First-principles data

Calculations on Ac$_{2}$SnBr$_{8}$ (No. 12) with r2SCAN+rVV10 yield a hole mass (along b) of 3.5 m_e and a hole mass (at 20° from [101]) of 9.7 m_e.
Calculations on BaYbMgAs2 (Cmc21) with r2SCAN+rVV10 yield an absorption of a small sphere in water (400 to 700 nm) of 6.6 μm²/μm³ and an absorption of a small sphere in water (700 to 1350 nm) of 3.1 μm²/μm³.
Calculations on Er$_{2}$O$_{2}$Se (No. 164) with r2SCAN yield a mean electron mass of 0.63 electron masses.
With r2SCAN, we obtain for FeNi6Zn5 (Cmmm) a resistivity times mean free path along worst axis of 27.9 ×10⁻¹⁶ Ω m².
With r2SCAN+rVV10, we obtain for Ta$_{9}$NbSeS$_{3}$ (No. 99) an interband ε2 (0.5 eV) of 87, an interband ε2 (0.75 eV) of 54, an interband ε2 (1 eV) of 35, an interband ε2 (1.25 eV) of 30, an interband ε2 (1.5 eV) of 28 and an interband ε2 (2 eV) of 21.
Calculations on RbU3O9 (Cmmm) with r2SCAN+U yield an electron density of states mass of 16 m_e, an effective density of conduction states at 300 K of 1.6e+21 per cm³, a distance to the next conduction band of its spin of 0.00 eV, a hole density of states mass of 29 m_e, an effective density of valence states at 300 K of 3.9e+21 per cm³ and a distance to the next valence band of its spin of 0.79 eV.
With r2SCAN, we obtain for Am6WO12 (R-3) an electrons per atom (filled shells, Am 6d) of 1.1, a band centre from the valence band top (filled shells, Am 6d) of -4.89 eV, an electrons per atom (filled shells, Am 5f) of 6.3, a band centre from the valence band top (filled shells, Am 5f) of -0.93 eV, an electrons per atom (filled shells, W 5d) of 3.1 and a band centre from the valence band top (filled shells, W 5d) of -6.62 eV.
Calculations on Zn$_{2}$Cr$_{2}$O$_{7}$ (No. 8) with HSE06 yield a computed band gap of 2.03 eV.
Calculations on Cu$_{6}$Au$_{5}$Zn (No. 71) with r2SCAN yield a wavelength (dip in reflectance) of 390 nm and a reflectance (dip in reflectance) of 43 %.
With r2SCAN+rVV10, we obtain for Ag$_{3}$TaTe$_{4}$ (No. 215) a shear modulus of 10.5 GPa, a Young's modulus of 27.3 GPa, a Poisson ratio of 0.30, a density of 6.57 g/cm³, a hydrostatic bulk modulus of 22.4 GPa and a universal anisotropy index of 0.39.
Calculations on orthorhombic ZnSb with r2SCAN shifted to the HSE06 gap yield a refractive index at long wavelengths of 4.42, an electronic permittivity of 19.6, a refractive index at 589 nm of 6.19, a birefringence at long wavelengths of 0.414, a birefringence at 589 nm of 2.283 and an onset of direct absorption at 1 per μm of 1.06 eV. In the lab, it shows a refractive index of 4.51 (single crystal, along a, polarised mid-infrared interference fringes).
With r2SCAN, we obtain for Ba2SrLaO4 (P2/m) a daylight through a 10 nm film of 93 %, a width of hyperbolic range of 0.00 eV and a mean interband ε2 from 800 to 2500 nm of 0.69.